Calculated properties

When TaLa2AsO8 (Cm, #8) is calculated with PBEsol, the a-axis length is 14.08 angstrom, the b is 3.906 angstrom, the length of lattice vector c is 5.541 angstrom, the density ρ is 7.217 g cm⁻³, the ⟨dNN⟩ is 1.968 angstrom and the conventional unit cell angle β is 92.62 deg.

When AgInSn2 (P-6m2) is calculated with r²SCAN, the formation energy from the elements is 0.12 eV per atom.

When ZnMgO2 (C2/c, #15) is calculated with PBEsol, the mean atomic volume is 9.5 Å³/atom.

When LiZnAuSn (F-43m) (on the lattice of LiScAuSn) is calculated with r²SCAN+SOC, the calculated bandgap energy is 0.00 eV.

When 1T-HfSe2 (P-3m1) (-1.5% biaxial strain in the (0001) plane) is calculated with LDA, the mean atomic volume is 22.8 Å³/atom.

When GeSi2O6 (C2, #5) is calculated with PBE+D3(BJ), the calculated bandgap energy is 4.74 eV.

When C49 TiGe2 is calculated with r²SCAN, the formation energy from the elements is -0.41 eV per atom.

We ran r²SCAN on CuZrSi2 (P4/nmm, #129) ((001)-plane biaxial strain: -3%) and found that its (001) out-of-plane strain is 3.066 %.

When Ag4ScKO4 (I-4m2, #119) (under an applied pressure of 5 GPa) is calculated with mBJ, the hole effective mass mh* harmonically averaged over directions is 1.883 m0.

We ran PBE on Pb2SbNbO6 (Pmm2) (remark: doubtful: it includes the strain energy of another functional's geometry) and found that its formation energy from the elements is -1.58 eV per atom.

We ran MACE-MPA-0 (machine-learned potential) on PtGeAs (F-43m) and found that its formation energy from the elements is -0.28 eV per atom.

When GaCuCd4O6 (P2/m, #10) is calculated with revPBE+D3(BJ) (remark: doubtful), the mean density of states in a window of roughly ±0.4 eV centred on EF is 0.135 states/eV per atom.

We ran vdW-DF-cx on HfZrO4 (I-4m2) (+4.5% shear strain between [110] and [001]) and found that its calculated smallest valence-to-conduction band gap at the same k-point is 4.279 eV.

We ran MS2 on SnAg2MgSe4 (C2/m, #12) (remark: doubtful: it includes the strain energy of another functional's geometry) and found that its formation energy from the elements is -0.44 eV per atom.

When filled skutterudite LaFe4As12 (Im-3) is calculated with optB86b-vdW, the net magnetization is 0.05 Bohr magnetons per atom. As measured, it has a saturation moment per atom of 0.0071 μB (filled skutterudite, polycrystal).

When HgPbS2 (P-6m2, #187) is calculated with SCAN, the calculated bandgap energy is 0.00 eV.

When Sn3Ge3N8 (C2, #5) (+1% strain along the [100] axis, no transverse cell relaxation) is calculated with r²SCAN, the ⟨dNN⟩ is 1.891 angstrom, the shortest Sn–neighbor distance in the first coordination shell is 2.019 angstrom and the d_max from Sn to its first coordination shell is 2.074 angstrom.

When FeBi2LaO6 (R3, #146) is calculated with PBEsol (remark: doubtful), the electron effective mass m* is 3.68 m0.

We ran PBE on GaTlTe2 (I4/mcm, #140) (-3% uniaxial deformation along [001]) and found that its mean atomic volume is 31.7 Å³/atom. In the lab, unstrained GaTlTe2 (I4/mcm) shows a volume of 30.48 Å³/atom (diffraction).

We ran SCAN on NbZrC (P2/m, #10) (remark: doubtful: it includes the strain energy of another functional's geometry) and found that its formation energy from the elements is -0.63 eV per atom.

When Sn2PO4Cl (Ama2, #40) ((001)-plane biaxial strain: +1.6%) is calculated with PBEsol, the electron effective mass m* is 0.58 m0.

We ran CHGNet 0.3.0 (machine-learned potential) on Na2CoNiO4 (P-3m1) (-1.6% biaxial strain in the (0001) plane) and found that its mean atomic volume is 10.3 Å³/atom.

We ran HSEsol on TiZrHf2Se8 (I-42m, #121) and found that its calculated smallest valence-to-conduction band gap at the same k-point is 1.049 eV.

When SiPBr (Ima2, #46) (+3% uniaxial deformation along [001]) is calculated with PBE+D3(BJ), the a-axis length is 5.761 angstrom, the b is 4.782 angstrom, the length of lattice vector c is 11.55 angstrom, the density ρ is 2.902 g cm⁻³, the ⟨dNN⟩ is 2.267 angstrom and the shortest P–neighbor distance in the first coordination shell is 2.156 angstrom.